Task: estimate the r2SCAN0 result for ordered Rb₀.₅Li₀.₅Cl (space group Cmcm).
Answer: V/N 27 Å³/atom

Task: estimate the GGA-PBE result for Pt₅Sn (space group Cmmm).
Answer: heat of formation -0.2 eV/atom

Q: What does r²SCAN give for AsAuK₂ (space group P3₁21)?
A: The net magnetic moment μ is 0.0 μB/atom.

Q: What does r²SCAN give for EuLiSb (space group P6₃/mmc)?
A: The largest local moment is 6.92 Bohr magnetons, the magnetization is 1.03 T, the spin polarization ratio at the Fermi energy (absolute value) is 100 % and the energy change from FM to the most stable non-FM ordering is 10 meV per magnetic atom.

Q: What does GGA-PBEsol give for Li4Ag2In (space group Cmmm)?
A: The mass per unit volume is 4.58 g/cm^3 and the electronic density of states at the Fermi level N(EF) is 0.37 per eV per atom.

Q: What does HSE give for Ag₃F₈ (space group P1̄)?
A: The calculated Eg is 2.3 eV.

Task: estimate the HSE result for SiPS (space group Cmm2).
Answer: calculated Eg 2.0 eV

Task: estimate the HSE result for BiSe₃Si (space group R3̄).
Answer: calculated direct gap Eg^dir 1.30 eV

Q: What does r²SCAN give for Na5Bi4Se9 (space group C2/m) (remark: the magnetic order is undecided)?
A: The net magnetic moment μ is 0.0 μB/atom.

As measured, NiCo2O4 (spinel, Fd-3m) has a density of 6.015 g/cm³ (X-ray density).
Task: estimate the r²SCAN result for nickel cobaltite (NiCo₂O₄) (space group Imma).
Answer: mass per unit volume 6.04 g/cm^3, cohesion energy 4.93 eV/atom and electronic density of states at the Fermi level N(EF) 0.37 per eV per atom

Q: What does r²SCAN give for La₂NaO₆Ta (space group P2₁/c)?
A: The calculated Eg is 4.5 eV.

Task: estimate the r²SCAN result for SrReO3 (space group Pnma).
Answer: maximum altermagnetic spin splitting 0.08 eV, average altermagnetic spin splitting 0.007 eV and energy by which the lowest altermagnetic ordering is favored over its best non-AM competitor 79.2 meV per magnetic atom

Q: What does r²SCAN give for CsF₄Ti (space group P4/mbm)?
A: The heat of formation is -3.5 eV/atom.

Task: estimate the r²SCAN result for Fe₉Si₄Ti₃ (space group Cmmm).
Answer: net magnetic moment μ 0.2 μB/atom

Q: What does r2SCAN+D3 give for Ca₄I₅Sb (space group Cmmm)?
A: The calculated direct gap Eg^dir is 1.94 eV.

Q: What does r²SCAN give for InLa₂Pt₂ (space group P4/mbm)?
A: The mass per unit volume is 10.49 g/cm^3, the signed distance to the hull of all other phases (positive above) is 10 meV atom⁻¹, the cohesion energy is 5.49 eV/atom and the electronic density of states at the Fermi level N(EF) is 0.63 per eV per atom.

Task: estimate the GGA-PBE result for sodium gadolinium fluoride (NaGdF₄) (space group I4₁/a).
Answer: V/N 14 Å³/atom

Q: What does r²SCAN give for spinel-type AlFe₂O₄?
A: The mass per unit volume is 4.77 g/cm^3, the signed distance to the hull of all other phases (positive above) is 65 meV atom⁻¹, the cohesion energy is 5.61 eV/atom and the electronic density of states at the Fermi level N(EF) is 0.47 per eV per atom.

Task: estimate the r²SCAN result for CuV2O4 (space group Fd-3m).
Answer: net magnetic moment μ 0.4 μB/atom

Task: estimate the r²SCAN result for ε1-copper germanide.
Answer: mass per unit volume 8.84 g/cm^3, signed distance to the hull of all other phases (positive above) 15 meV atom⁻¹, cohesion energy 3.88 eV/atom and electronic density of states at the Fermi level N(EF) 0.26 per eV per atom

In experiments on Fe2As (Cu2Sb type, P4/nmm), the ordered moment is 1.28 μB (for Fe, M(I) site).
Task: estimate the GGA-PBE result for diiron arsenide (Fe₂As) (space group P6̄2m).
Answer: largest local moment 2.34 Bohr magnetons, magnetization 0.96 T, spin polarization ratio at the Fermi energy (absolute value) 80 % and energy change from FM to the most stable non-FM ordering 48 meV per magnetic atom

Task: estimate the GGA-PBE result for strontium perrhenate (SrRe₂O₈) (space group I4/m).
Answer: net magnetic moment μ 0.0 μB/atom

Q: What does LDA against the same mixture give for F₂H₅P (space group P4̄2₁m) (compare: mixture)?
A: The LDA energy relative to the mixture of competing phases is -27 meV atom⁻¹.

Q: What does r²SCAN give for As₂Au₆Ba (space group P4/mmm)?
A: The V/N is 21 Å³/atom.

Task: estimate the r²SCAN result for lanthanum oxytelluride (La₂O₂Te) (space group I4/mmm).
Answer: mass per unit volume 6.47 g/cm^3, signed distance to the hull of all other phases (positive above) -219 meV atom⁻¹ and cohesion energy 6.47 eV/atom

Q: What does GGA-PBE give for PtTi (space group I4₁/amd)?
A: The net magnetic moment μ is 0.0 μB/atom.

Task: estimate the GGA-PBEsol result for CuGa₂Rh₃ (space group P3̄m1).
Answer: mass per unit volume 10.84 g/cm^3 and electronic density of states at the Fermi level N(EF) 0.47 per eV per atom

Experiment gives AgHgSI (Pmma) a volume of 29.06 Å³/atom (diffraction).
Task: estimate the GGA-PBE result for AgHgSI (space group Pmma).
Answer: V/N 31 Å³/atom

Task: estimate the r2SCAN with spin-orbit coupling result for Li₂MgSe₄Si (space group I4̄).
Answer: proportion of conduction band edge spin polarization along one axis, r2SCAN meta-GGA 57 % and ΔE_valley (VBM, r2SCAN) 0.000 meV

Q: What does HSE give for S₂Se₉Y₆ (space group Pm)?
A: The calculated direct gap Eg^dir is 1.42 eV.

Q: What does r²SCAN give for Ba2La2Co4O11 (space group Pmmm)?
A: The calculated Eg is 0.3 eV.

Q: What does r²SCAN give for AsPtSc (space group F4̄3m) (ISPIN = 1)?
A: The modulus of rigidity (G) is 51 GPa and the Young's modulus E is 134 GPa.